Simulation summary

With HSE06@PBE, we obtain for a (110) film of BPC2 (about 11 Å thick ({112} on the underlying tetragonal axes), with In for the outermost B) a computed energy band gap of 0.70 eV. Calculations on a sheet of SnPtS4 (space group P2/m) (3 layers) with r2SCAN+rVV10 yield a computed energy band gap of 1.25 eV. With PBEsol, we obtain for LiAlF4 (space group #215) a computed energy band gap of 7.01 eV. As measured, Mg0.25Zn0.75O (alloy, wurtzite, P63mc) has a band gap of 3.8 eV (film, 300 K, optical absorption). With PBEsol, we obtain for ordered Mg0.25Zn0.75O (space group #8) a computed energy band gap of 1.16 eV. Experiment gives bulk Ga2O3 (β, C2/m) an optical gap of 4.7 eV (single crystal, (100) face, UV transmission). Calculations on the (100) surface of beta-Ga2O3 (space group C2/m) (11.9 Å film) with PBE0@PBE yield a computed energy band gap of 4.73 eV. Calculations on the (100) surface of GeSiO4 (space group Cmmm) (6.1 Å film) with HSE06@PBE yield a computed energy band gap of 4.93 eV. With HSE06@PBE, we obtain for the (100) surface of ZrOSe (space group P4/nmm) (3.6 Å film) a computed energy band gap of 2.40 eV. With LDA, we obtain for the (010) Cu3In2AlO6 surface (space group #12) (film 4.8 angstroms in thickness) a computed energy band gap of 0.22 eV. Calculations on the (11-20) surface of hexagonal-diamond Ge (space group P63/mmc) (10.0 Å film, hydrogen-capped) with PW91 yield a computed energy band gap of 0.92 eV. With HSE06@PBE, we obtain for a (110) film of GaAs (about 10 Å thick, with Sb for the outermost As) a computed energy band gap of 0.93 eV. Calculations on the (010) CaSn surface (space group #63) (film 22.6 angstroms in thickness) with PBEsol yield a computed energy band gap of 0.00 eV. When SnO (P4/nmm) is measured, the optical gap is 4.2 eV (nanostructure, 1 layer, electron energy-loss onset). With rVV10, we obtain for a two-dimensional structure of SnO (space group #31) (1-layer slab) a computed energy band gap of 2.52 eV. With LDA, we obtain for the (11-20) surface of PbSnSSe (space group R3m) (4.3 Å film) a computed energy band gap of 1.18 eV. With LDA, we obtain for ordered Sn0.5Si0.5O2 (space group #82) a computed energy band gap of 3.10 eV. With vdW-DF-C09, we obtain for WRuO4 (space group Cmmm) a computed energy band gap of 0.00 eV. When bulk ZnS (2H, P63mc) is measured, the band gap is 3.91 eV (2 K, gap at Gamma). With HSE06@PBE, we obtain for the (10-10) wurtzite ZnS surface (film 9.8 angstroms in thickness) a computed energy band gap of 3.51 eV. With PBE, we obtain for the (11-20) Cd3SeTe2 surface (space group #156) (film 4.6 angstroms in thickness) a computed energy band gap of 1.90 eV. With HSE06, we obtain for the (11-20) ordered Hg0.5Zn0.5Se surface (space group #160) (film 10.4 angstroms in thickness) a computed energy band gap of 1.71 eV. Calculations on a two-dimensional structure of SbGaSe2Te (space group #160) (1-layer slab) with PBE+D3(BJ) (remark: doubtful: the gap is so narrow that the bands may be crossed or inverted) yield a computed energy band gap of 0.09 eV. With LDA, we obtain for a two-dimensional structure of SiS2 (space group #14) (1-layer slab) a computed energy band gap of 3.11 eV. Calculations on the (010) surface of ZrGeO4 (space group Cmmm) (6.8 Å film) with HSE06@PBE yield a computed energy band gap of 3.57 eV. With PBE0@PBE, we obtain for ordered Ga0.6Al0.2In0.2As0.2Sb0.8 (space group #8) a computed energy band gap of 1.37 eV. Experiment gives K2SiF6 (Fm-3m) an optical gap of 9.6 eV (powder, 7.3 K, exciton peak in synchrotron VUV luminescence excitation spectrum). Calculations on cubic K2SiF6 (space group #225) with HSEsol yield a computed energy band gap of 9.85 eV. With PBEsol, we obtain for the (010) ordered Sn0.5Ge0.5N surface (space group #46) (film 7.7 angstroms in thickness) a computed energy band gap of 1.24 eV. Calculations on a sheet of SbVC2 (space group R3m) (2 layers) with PBE+D2 yield a computed energy band gap of 0.24 eV. Experimentally, InGaZnO4 (R-3m) has a band gap of 3.5 eV (single crystal). Calculations on InGaZnO4 (space group #160) with HSE06@PBE yield a computed energy band gap of 2.86 eV. With LDA, we obtain for InAlO3 (space group #8) a computed energy band gap of 2.04 eV. Experiment gives bulk Bi2S3 (orthorhombic, Pnma) a band gap of 1.3 eV. With PBE+D3(BJ), we obtain for a sheet of Bi2S3 (space group R-3m) (2 layers) a computed energy band gap of 0.72 eV. With PBE+D3(BJ), we obtain for a two-dimensional structure of 3R-MoS2 (4L) a computed energy band gap of 0.86 eV. In the lab, bulk PbTe (Fm-3m) shows a band gap of 0.29 eV (bulk). Calculations on the (001) surface of rock-salt PbTe (space group Fm-3m) (16.1 Å film) with HSEsol yield a computed energy band gap of 1.14 eV. Calculations on Ca3AsSb (space group #221) with PBEsol yield a computed energy band gap of 0.42 eV. Calculations on the (001) ordered Sn0.75Ge0.25 surface (space group #15) (film 7.9 angstroms in thickness) with PBEsol yield a computed energy band gap of 0.00 eV.